| Compound | Space group | System | experiment | Method | Result |
|---|---|---|---|---|---|
| Mg₂Si₅N₈ | #9 | - | - | the study of doping limits (r2SCAN, against HSE06's band edges) | n-type pinning energy below the CBM 1.00 eV; p-type doping limit above the VBM 0.89 eV; minimum of the electron and hole doping limits 0.89 eV |
| MnCo₇ | #225 | Beᵢ | - | r²SCAN | E_bind (single Be interstitial) -2.02 eV; ΔV on adding one Be atom 9.6 Å³; ΔM_tot of the cell on adding one Be atom -0.82 μB |
| α-MnMoO4 | C2/m | - | highest zone-centre phonon 944 cm⁻¹ (powder, Raman spectroscopy) | harmonic phonons (r2SCAN, with PBEsol+U's Born charges) | r2SCAN wavenumber of the lowest Γ-point optical phonon (negative when imaginary) 20 1/cm; frequency of the top phonon branch at Γ at the r2SCAN level, ignoring LO-TO splitting 932 1/cm; r2SCAN frequency of the softest cell-doubling mode (imaginary shown as negative) -41 1/cm; frequency of the leading phonon instability in r²SCAN (negative, 0 if no mode is unstable) -41 1/cm; maximum phonon energy ħω_max (r²SCAN) 974 1/cm |
| Ag₃CuIr₄(SO₄)₈ | #12 | - | - | HSE06 | cell volume per atom 13.2 Å^3/atom |